- BaH<sub>2</sub> (barium hydride) (Fm-3m): PBE+D3(BJ) calculated direct band gap 2.067 eV
- wurtzite zinc selenide (P6<sub>3</sub>mc), +1.2% biaxial strain in the (10-10) plane: PBEsol+D3 calculated direct band gap 1.406 eV [experimental value: unstrained ZnSe (wurtzite, P63mc): band gap = 2.8 eV (0 K, direct)]
- InSbSeTe<sub>2</sub>, 2D sheet, on the lattice of BiSbSeTe2: HSE03 calculated direct band gap 1.026 eV
- Ba3MgNb2O9 (P-3m1), at 5 GPa: HSE06@PBE calculated direct band gap 4.939 eV
- Ga6AsSb5 (Cm): DFT (r2SCAN) (remark: doubtful: the gap is so narrow that the bands may be crossed or inverted) calculated direct band gap 0.135 eV
- HfLi<sub>8</sub>O<sub>6</sub> (R-3), +3% uniaxial strain along [0001]: HSE06@PBE calculated direct band gap 7.012 eV
- ordered AlP<sub>0.5</sub>Sb<sub>0.5</sub> (R3m): DFT (PBEsol) calculated direct band gap 0.223 eV
- MgSiAs<sub>2</sub>O<sub>8</sub> (Amm2), +1% uniaxial strain along [010]: mBJ calculated direct band gap 3.985 eV
- wurtzite AlN (P63mc): HSE06+D3(BJ) calculated direct band gap 5.562 eV [experimental value: band gap = 6.2 eV (2H, direct)]
- TaBiBa<sub>2</sub>O<sub>6</sub> (C2/m), -1.5% biaxial strain in the (100) plane, other dimensions held: HSE06@PBE (remark: doubtful: the step to a band edge, which was taken from another method's bands, may not hold here) calculated direct band gap 3.569 eV [experimental value: TaBiBa2O6 (R-3): band gap = 3.2 eV (film, 40 nm, optical absorption)]
- Ba<sub>3</sub>NP (Pm-3m): DFT (r2SCAN) calculated direct band gap 0.173 eV
- GeSi4C5 (R3m), on the lattice of SnSi4C5: LAK calculated direct band gap 3.940 eV
- PbZrO3 (Amm2): DFT (PBEsol) calculated direct band gap 2.835 eV
- alpha-molybdenum trioxide (Pnma), +1.8% shear strain between [010] and [100]: r²SCAN+rVV10 calculated direct band gap 2.973 eV [experimental value: MoO3 (orthorhombic alpha-MoO3, Pnma): smallest direct gap = 3.2 eV (nanostructure, diffuse reflectance spectroscopy)]
- wurtzite GaSb (P63mc), -1.5% uniaxial strain along [11-20], other dimensions held: DFT (r2SCAN) calculated direct band gap 0.491 eV [experimental value: GaSb (P63mc): band gap = 0.84 eV (nanostructure, monochromated valence EELS onset)]
- ordered Si<sub>0.5</sub>Ge<sub>0.5</sub> (P3m1), at 4 GPa: DFT (PBE) calculated direct band gap 0.519 eV
- Pb5SeTe4 (I4/mmm): WC calculated direct band gap 0.465 eV
- Bi2Te2Se, sheet, +0.75% biaxial strain in its plane: PBE+rVV10L calculated direct band gap 1.153 eV
- ordered Ge<sub>0.25</sub>Si<sub>0.75</sub>C (P3m1), on the lattice of PbSi3C4: GW (G0W0 from PBE) calculated direct band gap 4.033 eV
- SiO<sub>2</sub> (silica) (P1), +1% biaxial strain in the (001) plane, other dimensions held: HSE06@PBE calculated direct band gap 7.417 eV [experimental value: unstrained SiO2 (P42/mnm): optical gap = 8.75 eV (single crystal, 290 K, optical absorption threshold)]
- GeTiO<sub>4</sub> (Cmmm): DFT (PBE) calculated direct band gap 1.185 eV
- Sn<sub>2</sub>TiSe<sub>6</sub>, 2D sheet, +3% uniaxial strain along a shortest lattice vector: hybrid DFT (HSE06) calculated direct band gap 1.351 eV
- GaBNP (P-6m2), -1.2% biaxial strain in the (0001) plane: r²SCAN+D3(BJ) calculated direct band gap 0.616 eV
- In2GaAlS6 (No. 187), at 1 GPa: HSE06@PBE calculated direct band gap 1.113 eV